Computed values

Sr3Co2O7 in I4/mmm | r2SCAN+U | E_f -2.11 eV per atom
bismuth oxyselenide (Bi2O2Se) in I4/mmm, #139 | PBE | E_f -0.95 eV per atom [observed: formation enthalpy = -438 kJ/mol (give or take 0.035, at 298 K, from decomposition pressures)]
AgCuS4 in P2/m, #10 | r2SCAN+rVV10 | E_f -0.14 eV per atom
ZrPd3Cd2 in P-3m1, #164 | r2SCAN | E_f -0.53 eV per atom
CuW3TeI5 in P-1 | r2SCAN | E_f -0.18 eV per atom
Mn3Fe2O2F8 in Pnnm, #58 | r2SCAN+U | E_f -2.61 eV per atom
Ba2SrV2O8 in R-3m, #166 | PBE | E_f -2.88 eV per atom
HfCo3B2 in P6/mmm | PBE | E_f -0.58 eV per atom
Na4Ca4Al7F33 in I4/mmm, #139 | r2SCAN | E_f -3.82 eV per atom
Ba9In4 in I4/m, #87 | r2SCAN | E_f -0.40 eV per atom
LuTaC2 in R-3m, #166 | r2SCAN | E_f -0.75 eV per atom
Sr2Sb2O2Se3 in C2/m, #12 | PBE | E_f -1.51 eV per atom
Ti6BiSb in F4132 | PBE | E_f -0.27 eV per atom
PbF3 in R-3m, no spin | r2SCAN | E_f -2.26 eV per atom
ScNiB in Cmcm, #63, non-spin-polarized | r2SCAN | E_f -0.51 eV per atom
Ir3Ge7-type trimolybdenum heptaantimonide | r2SCAN | E_f 0.00 eV per atom
Rb3LaI2Br4 in R-3m | HSEsol | E_f -1.91 eV per atom
beta-moly disilicide | PBE | E_f -0.47 eV per atom [observed: MoSi2 (I4/mmm): formation enthalpy = -0.455 eV/atom (298 K, Knudsen effusion)]
LiMgPO4 in Pnma | r2SCAN | E_f -2.77 eV per atom
FeAl2O4 in I41/amd | r2SCAN+rVV10 | E_f -2.77 eV per atom [observed: FeAl2O4 (hercynite, Fd-3m): formation enthalpy = -2.8879 eV/atom (298 K)]
Zn2GeON2 in Cmc2_1, #36 | r2SCAN | E_f -0.75 eV per atom
Y2Pt2Sn in P4/mbm, no spin | PBE | E_f -1.13 eV per atom
LiH2PO4 in P42cm | r2SCAN+D4 | E_f -1.94 eV per atom [observed: LiH2PO4 (Pna21): formation enthalpy = -1586.6 kJ/mol (298 K)]
BaAuAs in P6_3/mmc, #194 | HSE06 | E_f -1.03 eV per atom
Cs2CoO3 in C2/m, #12 | r2SCAN+rVV10 | E_f -1.49 eV per atom
LaPtAu in Pnma | r2SCAN | E_f -1.04 eV per atom
CsRhPd4As3 in Cmcm | r2SCAN | E_f -0.45 eV per atom
Au2Sc3F15 in Cmmm, #65 | r2SCAN+rVV10 | E_f -2.99 eV per atom
K4ZnAs2 in R-3m, #166 | r2SCAN+rVV10 | E_f -0.57 eV per atom
Ni3FeO4 in Cmmm | r2SCAN+U | E_f -1.26 eV per atom
Mg3VO4 in Cmmm, #65 | r2SCAN | E_f -2.78 eV per atom
SeSCl2 in R3, #146 | r2SCAN+D4 | E_f -0.03 eV per atom